Simulation summary

According to r2SCAN+D3(BJ), neutral Li in an interstitial position in orthorhombic potassium aurate(III) (KAuO2) (Cmcm) (48-atom cell) has a theoretical widest gap near the Fermi level of 1.595 eV and a theoretical gap between filled and empty levels of 0.000 eV. According to SCAN+rVV10, Al incorporated on the Ge sublattice (next to 1 Ge and 3 P) in monoclinic Ge3AsP2 (C2/m) (1 in 18) has a theoretical widest gap near the Fermi level of 0.576 eV and a theoretical gap between filled and empty levels of 0.000 eV. Experimentally, ZnSe (F-43m) has a band gap of 2.7 eV (bulk). At the evGW@r2SCAN level, zinc-blende ZnSe (F-43m) shows a theoretical widest gap near the Fermi level of 2.675 eV and a theoretical gap between filled and empty levels of 2.675 eV. According to HSE, P incorporated on the N sublattice (5-fold site) in orthorhombic K2BC3N3 (Fdd2) (1 in 12) has a theoretical widest gap near the Fermi level of 2.471 eV and a theoretical gap between filled and empty levels of 2.073 eV. At the HSE level, monoclinic HgCd4S3Se2 (Cm) shows a theoretical widest gap near the Fermi level of 1.258 eV and a theoretical gap between filled and empty levels of 1.258 eV. At the B3LYP level, Si incorporated on the As sublattice in triclinic Cu3As2O8 (P-1) (1 in 4) (remark: not the ground state; doubtful: it relaxed to a cell whose proportions differ from the given one's by over 8%) shows a theoretical widest gap near the Fermi level of 1.849 eV, a theoretical gap between filled and empty levels of 1.849 eV, a net spin moment of the cell of 5 μB and a largest spin moment on one atom of 0.752 μB. At the HSE level, Cl incorporated on the Br sublattice in trigonal VSnInBr6 (P312) (1 in 18) shows a theoretical widest gap near the Fermi level of 2.192 eV, a theoretical gap between filled and empty levels of 0.544 eV, a net spin moment of the cell of 6 μB and a largest spin moment on one atom of 2.573 μB. According to DFT-LDA, Ge7Si9 (Cm) has a theoretical widest gap near the Fermi level of 0.486 eV and a theoretical gap between filled and empty levels of 0.486 eV. Measurements on undoped ZnSiP2 (I-42d) find a band gap of 2.14 eV (124 K, pseudodirect or indirect, weak, E perpendicular to c, possibly defect-related, absorption). At the HSE level, Sn incorporated on the Si sublattice in chalcopyrite zinc silicon diphosphide (10% Sn) shows a theoretical widest gap near the Fermi level of 2.026 eV and a theoretical gap between filled and empty levels of 2.026 eV. As measured, Si0.8Ge0.2 (alloy, amorphous) has an optical gap of 1.62 eV (film, hydrogenated (a-Si1-xGex:H), glow discharge). According to vdW-DF3-opt1, tetragonal GeSi4 (I4_1/a) has a theoretical widest gap near the Fermi level of 0.540 eV and a theoretical gap between filled and empty levels of 0.540 eV. According to r²SCAN, Mg incorporated on the Zn sublattice (site 2 of 4) in trigonal Zn4Cd4S3Se5 (P3m1) (1 in 12) has a theoretical widest gap near the Fermi level of 1.301 eV and a theoretical gap between filled and empty levels of 1.301 eV. At the HSE level, Ca incorporated on the Zn sublattice in zinc aluminate spinel (1 in 8) shows a theoretical widest gap near the Fermi level of 6.009 eV and a theoretical gap between filled and empty levels of 6.009 eV. Experimentally, WO3 (P21/c) has a band gap of 2.6 eV. According to evGW0@r2SCAN, gamma-tungstia (remark: doubtful: the k-mesh, or the interpolation on it, may be too coarse) has a theoretical widest gap near the Fermi level of 2.748 eV and a theoretical gap between filled and empty levels of 2.748 eV. According to HSE, a neutral F monovacancy in triclinic VFeP2O8F2 (P-1) (28-atom cell) (remark: doubtful) has a theoretical widest gap near the Fermi level of 2.207 eV. According to HSE, rhombohedral Ga7P6As (R3) has a theoretical widest gap near the Fermi level of 2.264 eV and a theoretical gap between filled and empty levels of 2.264 eV. At the PBE0 level, Zn incorporated on the Hg sublattice (next to 2 Se and 2 Te) in orthorhombic Hg4SSe2Te (Pmm2) (1 in 16) (remark: doubtful) shows a theoretical widest gap near the Fermi level of 0.324 eV and a theoretical gap between filled and empty levels of 0.324 eV. At the HSEsol level, rhombohedral magnesium carbodiimide (MgCN2) (R-3m) shows a theoretical widest gap near the Fermi level of 5.094 eV and a theoretical gap between filled and empty levels of 5.094 eV. At the HSE level, a neutral Cd-on-As antisite (8-fold site) in orthorhombic Cd2Mg2CsAs3 (Pmmm) (32-atom cell) shows a theoretical widest gap near the Fermi level of 0.281 eV and a theoretical gap between filled and empty levels of 0.000 eV. According to HSE03, Ni incorporated on the Mn sublattice in monoclinic H2MnPCO6 (C2/m) (1 in 4) has a theoretical widest gap near the Fermi level of 3.960 eV, a theoretical gap between filled and empty levels of 3.960 eV, a net spin moment of the cell of 17 μB and a largest spin moment on one atom of 4.530 μB. When undoped CuGaO2 (R-3m) is measured, the band gap is 2.55 eV (powder, optical absorption). At the HSE level, Nb incorporated on the Ga sublattice in 3R-copper(I) gallium oxide (25% Nb) (remark: doubtful: the cells may differ in a second way, such as a distortion that only some of them made, so their differences needn't come from the stated change) shows a theoretical widest gap near the Fermi level of 1.131 eV and a theoretical gap between filled and empty levels of 0.317 eV. Experiment gives undoped Ti3La4O12 (R-3) a band gap of 3.95 eV (powder, diffuse reflectance onset). According to r2SCANh, Y incorporated on the La sublattice (6-fold site) in rhombohedral Ti3La4O12 (R-3) (1 in 12) has a theoretical widest gap near the Fermi level of 4.308 eV and a theoretical gap between filled and empty levels of 4.308 eV. In experiments on CdSe (P63mc), the band gap is 1.74 eV (300 K). According to HSE, CdSe (Fm-3m) has a theoretical widest gap near the Fermi level of 0.285 eV and a theoretical gap between filled and empty levels of 0.285 eV. In the lab, undoped Ga2S3 (α, monoclinic, Cc) shows an optical gap of 3.44 eV. According to SCAN0, Na substituting for Ga (site 1 of 2) in monoclinic Ga2S3 (Cc) (4.17% Na) has a theoretical widest gap near the Fermi level of 3.181 eV and a theoretical gap between filled and empty levels of 3.181 eV. According to HSE, rhombohedral HgAsP (R3m) has a theoretical widest gap near the Fermi level of 0.751 eV and a theoretical gap between filled and empty levels of 0.751 eV. According to HSE, TaNbO5 (Cc) has a theoretical widest gap near the Fermi level of 4.391 eV and a theoretical gap between filled and empty levels of 4.391 eV. At the HSE level, Te incorporated on the I sublattice in a sheet of cadmium diiodide (CdI2) (1 in 24) shows a theoretical widest gap near the Fermi level of 2.417 eV, a theoretical gap between filled and empty levels of 0.643 eV, a net spin moment of the cell of 1 μB and a largest spin moment on one atom of 0.446 μB. At the r2SCAN+rVV10 level, Pb incorporated on the In sublattice (site 1 of 4) in monoclinic Al2GaIn4N7 (Cm) (1 in 8) shows a theoretical widest gap near the Fermi level of 0.518 eV and a theoretical gap between filled and empty levels of 0.000 eV. At the vdW-DF-cx level, La incorporated on the Hf sublattice (site 1 of 2) in trigonal SnHfS4 (P3m1) (1 in 6) (remark: doubtful) shows a theoretical widest gap near the Fermi level of 0.395 eV. According to HSE, In incorporated on the Sn sublattice in monoclinic SnIrSe (P2_1/c) (1 in 12) has a theoretical widest gap near the Fermi level of 0.803 eV and a theoretical gap between filled and empty levels of 0.000 eV. As measured, SrHfO3 (Pnma) has a band gap of 6.1 eV (film, spectroscopic ellipsometry). According to DFT-LDA, In incorporated on the Hf sublattice in orthorhombic perovskite strontium hafnium oxide (Pnma) (1 in 8) (remark: doubtful: the moment doesn't fit the electron count, so bands are partly filled on this k-mesh) has a theoretical widest gap near the Fermi level of 4.074 eV and a theoretical gap between filled and empty levels of 0.000 eV. At the HSE level, a neutral Te monovacancy (site 4 of 6) in monoclinic Zn2HgTe3 (Cm) (36-atom cell) shows a theoretical widest gap near the Fermi level of 1.705 eV and a theoretical gap between filled and empty levels of 1.705 eV. According to TPSSh, cubic double perovskite ZnUBa2O6 has a theoretical widest gap near the Fermi level of 2.795 eV and a theoretical gap between filled and empty levels of 2.795 eV.